Computed values

Compound	Space group	measured	Functional	Remark	Result
TiGe<sub>2</sub>O<sub>6</sub>	C2	-	MACE-MPA-0 (machine-learned potential)	-	Hill-averaged shear modulus G<sub>H</sub> 19.81 GPa; polycrystalline Young's modulus (Hill) 46.80 GPa; highest zone-center phonon frequency of the computed cell 861.9 cm⁻¹; excess enthalpy over a mechanical mixture of P3121 GeO<sub>2</sub> and P3121 TiO<sub>2</sub> -8.201 meV/atom; Poisson's ratio (Hill) 0.181; longitudinal sound velocity v<sub>l</sub> (polycrystalline) 3.947 km/s
Sn<sub>4</sub>SeS<sub>7</sub>	R3m	-	PET-OMat-S (machine-learned potential)	-	Hill-averaged shear modulus G<sub>H</sub> 25.50 GPa; polycrystalline Young's modulus (Hill) 62.29 GPa; highest zone-center phonon frequency of the computed cell 301.3 cm⁻¹; excess enthalpy over a mechanical mixture of Fd-3m SnS<sub>2</sub> and Fd-3m SnSe<sub>2</sub> 3.311 meV/atom
MoWSi<sub>4</sub>	Cmmm	-	PBE	-	Hill-averaged shear modulus G<sub>H</sub> 185.3 GPa; polycrystalline Young's modulus (Hill) 430.6 GPa
Al<sub>3</sub>Mg<sub>5</sub>	C2	-	PET-MAD-S 1.6 (machine-learned potential)	-	Hill-averaged shear modulus G<sub>H</sub> 19.25 GPa; polycrystalline Young's modulus (Hill) 51.25 GPa; Poisson's ratio (Hill) 0.331
MgSn2ZnO4	P4/mmm	-	MACE-MPA-0 (machine-learned potential)	-	Hill-averaged shear modulus G<sub>H</sub> 14.80 GPa; polycrystalline Young's modulus (Hill) 42.33 GPa; highest zone-center phonon frequency of the computed cell 224.8 cm⁻¹
silicon-I	-	shear modulus 66.5 GPa, Young's modulus 160 GPa (300 K, nominal value), C11 165.77 GPa (diamond structure, 298 K), C12 63 GPa (single crystal), C44 79.56 GPa (cubic, single crystal), Poisson's ratio 0.22 (diamond, single crystal)	LDA	-	Hill-averaged shear modulus G<sub>H</sub> 65.90 GPa; polycrystalline Young's modulus (Hill) 161.1 GPa; elastic tensor component C<sub>11</sub> 164.1 GPa; elastic tensor component C<sub>12</sub> 63.08 GPa; elastic tensor component C<sub>44</sub> 78.75 GPa; Poisson's ratio (Hill) 0.223
CoMnTaSc	P4mm	-	SevenNet-0 (machine-learned potential)	-	Hill-averaged shear modulus G<sub>H</sub> 28.92 GPa; polycrystalline Young's modulus (Hill) 82.39 GPa; elastic tensor component C<sub>11</sub> 237.2 GPa; elastic tensor component C<sub>12</sub> 159.5 GPa; elastic tensor component C<sub>13</sub> 156.7 GPa; elastic tensor component C<sub>33</sub> 223.1 GPa
HgCd3STeSe2	Cm	-	PBEsol	-	Hill-averaged shear modulus G<sub>H</sub> 14.49 GPa; polycrystalline Young's modulus (Hill) 39.65 GPa; highest zone-center phonon frequency of the computed cell 250.1 cm⁻¹; excess enthalpy over a mechanical mixture of R3m Cd<sub>3</sub>HgSTe<sub>3</sub> and R3m Cd<sub>3</sub>HgSSe<sub>3</sub> 7.545 meV/atom; Poisson's ratio (Hill) 0.369; longitudinal sound velocity v<sub>l</sub> (polycrystalline) 3.360 km/s
Cd<sub>3</sub>ZnO<sub>4</sub>	Pm-3m	-	optB88-vdW	-	Hill-averaged shear modulus G<sub>H</sub> 60.22 GPa; polycrystalline Young's modulus (Hill) 159.9 GPa; Poisson's ratio (Hill) 0.328; longitudinal sound velocity v<sub>l</sub> (polycrystalline) 5.528 km/s; aggregate shear-wave velocity V<sub>S</sub> 2.796 km/s; Debye temperature from elastic wave velocities 401.3 K
In<sub>4</sub>P<sub>3</sub>As	Cm	-	PET-MAD-S 1.6 (machine-learned potential)	-	Hill-averaged shear modulus G<sub>H</sub> 28.96 GPa; polycrystalline Young's modulus (Hill) 75.28 GPa; Poisson's ratio (Hill) 0.300; Vickers hardness (empirical model) 4.373 GPa; longitudinal sound velocity v<sub>l</sub> (polycrystalline) 4.530 km/s; aggregate shear-wave velocity V<sub>S</sub> 2.422 km/s
CrMo3C2N2	P-6m2	-	SevenNet-l3i5 (machine-learned potential)	-	Hill-averaged shear modulus G<sub>H</sub> 98.20 GPa; polycrystalline Young's modulus (Hill) 269.8 GPa; elastic tensor component C<sub>11</sub> 505.4 GPa; elastic tensor component C<sub>12</sub> 279.7 GPa; elastic tensor component C<sub>13</sub> 232.9 GPa; elastic tensor component C<sub>33</sub> 733.0 GPa
CuAu-ordered Ga<sub>2</sub>SbAs	P-4m2	-	vdW-DF-cx	doubtful	Hill-averaged shear modulus G<sub>H</sub> 31.99 GPa; polycrystalline Young's modulus (Hill) 80.33 GPa; Poisson's ratio (Hill) 0.256; longitudinal sound velocity v<sub>l</sub> (polycrystalline) 4.298 km/s; aggregate shear-wave velocity V<sub>S</sub> 2.463 km/s; Debye temperature from elastic wave velocities 273.4 K
Ga<sub>2</sub>InAlO<sub>6</sub>	R3	-	MACE-MPA-0 (machine-learned potential)	-	Hill-averaged shear modulus G<sub>H</sub> 82.62 GPa; polycrystalline Young's modulus (Hill) 215.9 GPa; highest zone-center phonon frequency of the computed cell 644.2 cm⁻¹; excess enthalpy over a mechanical mixture of R3c InGaO<sub>3</sub> and R3c AlGaO<sub>3</sub> 19.31 meV/atom; Poisson's ratio (Hill) 0.307; longitudinal sound velocity v<sub>l</sub> (polycrystalline) 7.013 km/s
AlBiLa<sub>2</sub>O<sub>6</sub>	R-3	-	SevenNet-0 (machine-learned potential)	-	Hill-averaged shear modulus G<sub>H</sub> 32.50 GPa; polycrystalline Young's modulus (Hill) 89.74 GPa; highest zone-center phonon frequency of the computed cell 575.3 cm⁻¹; Poisson's ratio (Hill) 0.381; longitudinal sound velocity v<sub>l</sub> (polycrystalline) 4.874 km/s; aggregate shear-wave velocity V<sub>S</sub> 2.139 km/s
LiNaSe	F-43m	-	AM05	-	Hill-averaged shear modulus G<sub>H</sub> 12.07 GPa; polycrystalline Young's modulus (Hill) 31.59 GPa; elastic tensor component C<sub>11</sub> 52.52 GPa; elastic tensor component C<sub>12</sub> 15.09 GPa; elastic tensor component C<sub>44</sub> 8.93 GPa
Cd4Se3S	P-43m	-	PBE	-	Hill-averaged shear modulus G<sub>H</sub> 15.26 GPa; polycrystalline Young's modulus (Hill) 41.31 GPa; excess enthalpy over a mechanical mixture of F-43m CdS and F-43m CdSe 4.424 meV/atom